Calculated properties

rock-salt LiBr was studied in r2SCAN+rVV10, where its calculated lowest direct band-gap energy E_dir equals 5.909 eV. When LiBr (Fm-3m) is measured, the band gap is 7.6 eV. alpha-Sn in Fd-3m (at 2 GPa) was studied in AM05, where its electronic DOS in a window of about ±0.2 eV centered on the Fermi energy equals 0.047 states/eV per atom. cubic diamond (C) (+1% biaxial strain in the (001) plane) was studied in GFN1-xTB (tight binding), where its electron effective mass m* equals 0.38 m_e. Experiment gives unstrained C (diamond, Fd-3m) an electron mass of 0.386 m_e (single crystal, conductivity, time-resolved cyclotron resonance). Within PET-OMat-S (machine-learned potential), α-quartz SiO₂ in P3₁21 is found to have an average lattice thermal conductivity at 300 K of 5.569 W/m·K, a lattice thermal conductivity perpendicular to the c axis at 300 K of 4.357 W/m·K, a κL along the c axis at 300 K of 7.991 W/m·K and an orientation-averaged phonon thermal conductivity at 300 K for isotopically pure material of 5.581 W/m·K. Experiment gives it a thermal conductivity of 8.8 W/(m K) (quartz, 283 K), a thermal conductivity of 6.2 W/(m K) (low quartz, single crystal, in the basal plane, 298 K) and a thermal conductivity of 11 W/(m K) (quartz, single crystal, along c, 273 to 290 K).